Calculated properties

Crystal	Symmetry	Case	lab value	Theory	Result
ZrP2	C2/m	(111) surface	-	r²SCAN	surface energy 0.98 J/m2
Au$_4$Zr$_{12}$C$_9$Sb$_6$	P$\bar{3}$1m	-	-	r²SCAN	net magnetic moment μ 0.00 μB per atom
MgBi$_2$O$_4$	P4/ncc	-	-	r²SCAN	volume 15.5 A^3/atom
Ba3Ga3Ge2NbO14	P321	-	-	r²SCAN	ΔH$_f$ -2.55 eV atom⁻¹
ordered Cs$_{0.5}$Li$_{0.5}$BC$_7$	Pmm2	-	-	r²SCAN	volume 12.1 A^3/atom
BeSiN$_2$ (beryllium silicon nitride)	Pmc2$_1$	-	BeSiN2 (Pna21): volume 8.36 Å³/atom (diffraction)	r²SCAN	volume 8.3 A^3/atom
GaIn$_4$Pd$_4$Rh	R3m	-	-	HSE06+D3	volume 15.9 A^3/atom
VTiRbS$_4$	Cm	-	-	r²SCAN	compression modulus 39 GPa
CuCrO$_4$ (copper chromate)	Imma	-	-	r2SCAN+U	theoretical density 4.13 g/cm3; energy relative to competing phases 39 meV atom⁻¹
Sn$_6$YLa	Fm$\bar{3}$m	-	-	r²SCAN	modulus of rigidity (G) 24 GPa; Young's modulus of elasticity 64 GPa
VP$_2$O$_7$	P$\bar{1}$	-	-	r²SCAN	modulus of rigidity (G) 41 GPa; Young's modulus of elasticity 102 GPa
TiNiF$_8$	Imm2	-	-	r2SCAN+rVV10	volume 11.3 A^3/atom
BaAuC8	C2/m	-	-	r2SCAN+rVV10	theoretical density 5.61 g/cm3; energy relative to competing phases 60 meV atom⁻¹; cohesive energy 6.89 eV atom⁻¹; electronic density of states at the Fermi level N(E$_F$) 0.19 per eV per atom
AgCu$_3$Ba$_2$	Imm2	-	-	r²SCAN	volume 25.9 A^3/atom
In$_4$N$_3$F$_3$	I2$_1$3	-	-	HSE06	calculated bandgap energy 1.59 eV
Mg$_5$Tl$_2$Te$_8$	I$\bar{4}$m2	-	-	HSE06	calculated bandgap energy 0.80 eV